Calculations on a (101) film of NiFe (about 10 Å thick, with Mn for the outermost Fe) with PBE yield a calculated E_gap of 0.00 eV. With PBE0@PBE, we obtain for a freestanding sheet of Sb4SSeTe4 in Cm, no. 8 (1L) a calculated E_gap of 1.77 eV. Calculations on WSeTe in P-3m1, no. 164 with LDA yield a calculated E_gap of 0.51 eV. With LDA, we obtain for a freestanding sheet of orthorhombic germanium(II) sulfide (1L) a calculated E_gap of 1.63 eV. Measurements on GeS (Pnma) find a band gap of 1.6 eV (nanostructure, 60 layers, absorption edge). Calculations on Ga4As3P in P-43m, no. 215 with HSE06@PBE yield a calculated E_gap of 1.21 eV. When Ga4As3P (alloy, F-43m) is measured, the band gap is 1.72 eV (film, photoluminescence). Calculations on GeSiO4 in Cmmm, no. 65 with HSE06@PBE yield a calculated E_gap of 4.90 eV. With HSE06, we obtain for SnGeO4 in P-42_1m, no. 113 a calculated E_gap of 2.84 eV. Calculations on Al2PAs in Cm, no. 8 with PBE+D3 yield a calculated E_gap of 1.48 eV.